DFT results

In the lab, C (graphene, P63/mmc) shows a work function of 4.5 eV (monolayer, UPS). With LDA, we obtain for a two-dimensional (2D) nanosheet of 2H graphite (C) (4 layers) (remark: doubtful) an electron work function of 4.59 eV.